Calculated properties

- ScBS$_{3}$ (space group No. 4): r²SCANh ΔH$_{f}$ -1.3 eV atom⁻¹
- LuFeCo (space group No. 74), transition: Curie: r²SCAN linear response, mean field linear-response mean-field estimate of the Curie point 1769 K
- SbPO$_{4}$ (space group No. 11): r²SCAN+D4 ΔH$_{f}$ -2.1 eV atom⁻¹
- Cs$_{3}$Fe$_{2}$Cl$_{9}$ (space group No. 12): r²SCAN+U+rVV10 net spin moment 0.0 μB/atom
- K$_{2}$BaTiSe$_{4}$ (space group No. 70): GGA-PBE ΔH$_{f}$ -1.4 eV atom⁻¹
- BiRhTe (space group No. 29): r²SCAN theoretical density 10.30 g/cc, ΔE vs. competing phases 6 meV atom⁻¹, cohesion energy 3.74 eV atom⁻¹; vs measured: BiRhTe (pyrite type): density 10.61 g/cm³ (298 K, X-ray density)
- TmCrTeO6 (space group P-31c): r²SCAN+rVV10 incompressibility 176 GPa
- C15 SrRh$_{2}$: GGA-PBE theoretical density 8.37 g/cc, ΔE vs. competing phases -153 meV atom⁻¹, cohesion energy 4.59 eV atom⁻¹, density of states at the Fermi level 1.44 per eV per atom; vs measured: density 8.605 g/cm³ (Cu2Mg type (C15))
- CoSi$_{2}$O$_{5}$ (space group No. 66): r²SCAN+U maximum on-site magnetic moment 2.49 μ_B, saturation magnetization 0.00 T, min(E$_{non}$-FM) − E$_{FM}$ -18.6 meV per magnetic atom
- Ta$_{5}$PdSi$_{2}$ (space group No. 140): r²SCAN ΔH$_{f}$ -0.4 eV atom⁻¹
- KAg2SbS4 (space group I-42m): r²SCAN+rVV10 ΔH$_{f}$ -0.5 eV atom⁻¹
- β1-F6K2Th: HSE computed minimum direct band gap 8.98 eV
- monoclinic Cd$_{3}$TeO$_{6}$: GGA-PBE volume per atom 13 A^3/atom
- LiAl(CN$_{2}$)$_{2}$ (space group No. 60): an optimally tuned hybrid computed bandgap energy 6.1 eV
- Ni$_{3}$SnC (space group No. 221): r²SCAN theoretical density 8.90 g/cc, ΔE vs. competing phases 165 meV atom⁻¹, cohesion energy 4.91 eV atom⁻¹, density of states at the Fermi level 0.22 per eV per atom
- Fe2N (space group Pnnm): GGA-PBE volume per atom 9 A^3/atom; vs measured: Fe2N (P-31m): volume 9.75 Å³/atom (diffraction)
- CrFeCoSi (space group No. 216): GGA-PBE ΔH$_{f}$ -0.3 eV atom⁻¹
- ReSbTe (space group No. 12): r²SCAN+rVV10 volume per atom 25 A^3/atom
- KAg$_{3}$Se$_{2}$ (space group No. 164): HSE computed bandgap energy 2.5 eV; vs measured: KAg3Se2 (C2/m): optical gap 1.0 eV (roughly, an indirect gap, at an unstated temperature, by UV–vis spectroscopy)
- LiSr$_{2}$RhH$_{4}$ (space group No. 139): r²SCAN theoretical density 4.27 g/cc, ΔE vs. competing phases 42 meV atom⁻¹, cohesion energy 3.01 eV atom⁻¹, density of states at the Fermi level 0.29 per eV per atom
- CsBe$_{4}$SbAs$_{2}$ (space group No. 123): HSE computed minimum direct band gap 1.19 eV
- CuB2C8N8 (space group C2/m): r²SCAN+rVV10 volume per atom 15 A^3/atom
- ScCo$_{3}$B$_{2}$ (space group No. 191): r²SCAN ΔH$_{f}$ -0.5 eV atom⁻¹
- MgBeH$_{4}$ (space group No. 40): r²SCAN volume per atom 10 A^3/atom
- LaPtBe12 (space group Fm-3c): r²SCAN+rVV10 volume per atom 11 A^3/atom
- NiPd$_{2}$ (space group No. 140): GGA-PBE theoretical density 10.49 g/cc, ΔE vs. competing phases 90 meV atom⁻¹, cohesion energy 3.97 eV atom⁻¹, density of states at the Fermi level 1.74 per eV per atom
- LiBiPd$_{2}$O$_{4}$ (space group No. 129): r²SCAN theoretical density 7.86 g/cc, ΔE vs. competing phases -53 meV atom⁻¹, cohesion energy 4.08 eV atom⁻¹
- Na$_{2}$Li$_{2}$PbO$_{4}$ (space group No. 12): r²SCAN computed minimum direct band gap 1.42 eV
- Li$_{7}$ONS (space group No. 107): r²SCAN+rVV10 ΔH$_{f}$ -1.2 eV atom⁻¹
- ScNiSi (space group Pnma): GGA-PBE computed bandgap energy 0.0 eV
- LuAl(HF$_{2}$)$_{3}$F$_{3}$ (space group No. 146): r²SCAN ΔH$_{f}$ -3.0 eV atom⁻¹
- Ti4NiBe (space group P4/mmm): the learned potential PET-OMATPES, at its own relaxed structure and not DFT's volume V after geometry optimisation with a machine-learned force field 14.44 A^3/atom, E$_{f}$ (MLIP energies, MLIP-relaxed geometries) -0.195 eV atom⁻¹, MLIP energy above competing phases (MLIP-relaxed structures) 19 meV atom⁻¹